We ran r2SCAN on rhombohedral TiAl₂NbCo₈ intermetallic in R3m, rhombohedral (remark: doubtful) and found that its V/N is 12.3 A^3/atom. When rhombohedral Ca₂MnB₆O₁₂ in R3̄, rhombohedral is calculated with PBE+U, the V/N is 10.9 A^3/atom. When tetragonal tantalum sulfide TaS₄ in P4/mcc, tetragonal is calculated with r2SCAN, the V/N is 18.8 A^3/atom. When zinc-blende carborundum (at a pressure of 4 GPa) is calculated with MEAM (force field), the V/N is 10.2 A^3/atom. Experiment gives SiC (F-43m) at ambient pressure a volume of 10.35 Å³/atom (diffraction). When KAuH2O2 in Pm is calculated with SevenNet-0 (machine-learned potential), the V/N is 13.7 A^3/atom. When Ga2TeSe in P3m1 is calculated with MACE-MPA-0+D3(BJ) (machine-learned potential), the V/N is 26.9 A^3/atom. We ran r2SCAN on monoclinic Hf₂Ti₂CN₃ in Cm, monoclinic and found that its V/N is 10.8 A^3/atom. We ran PBE on tetragonal Ru₂Co₂Cu₃Al₇ intermetallic in P4mm, tetragonal (at a pressure of 3 GPa) and found that its V/N is 12.7 A^3/atom. When orthorhombic titanium orthosilicate in Cmmm, orthorhombic (+0.5% equibiaxial strain in (001)) is calculated with LDA, the V/N is 9.0 A^3/atom. When orthorhombic TiNiSi in Pnma (at 3 GPa) is calculated with PBEsol, the V/N is 12.6 A^3/atom. Experiment gives TiNiSi (Pnma) at ambient pressure a volume of 13.19 Å³/atom (diffraction). We ran MACE-MPA-0 (machine-learned potential) on tetragonal zinc lutetium oxide ZnLu₂O₄ in I4/mmm, tetragonal and found that its V/N is 12.0 A^3/atom. We ran PET-OMat-S (machine-learned potential) on HfWNb2N4 in P2/m and found that its V/N is 11.0 A^3/atom. When hexagonal Cs₃ClBr₂ in P6̄m2, hexagonal is calculated with r2SCAN, the V/N is 46.6 A^3/atom. When tetragonal potassium zinc hydride K₃ZnH₅ in I4/mcm, tetragonal (+1.5% equibiaxial strain in (001)) is calculated with PET-MAD-S 1.6 (machine-learned potential), the V/N is 17.5 A^3/atom. Measurements on unstrained K3ZnH5 (I4/mcm) find a volume of 17.83 Å³/atom (diffraction). We ran PBEsol on rhombohedral Ag₂Li₂Ta₃NbO₁₂ in R3, rhombohedral and found that its V/N is 11.4 A^3/atom. We ran PBEsol on orthorhombic FePdPt₂ intermetallic in Pmmm, orthorhombic and found that its V/N is 14.2 A^3/atom.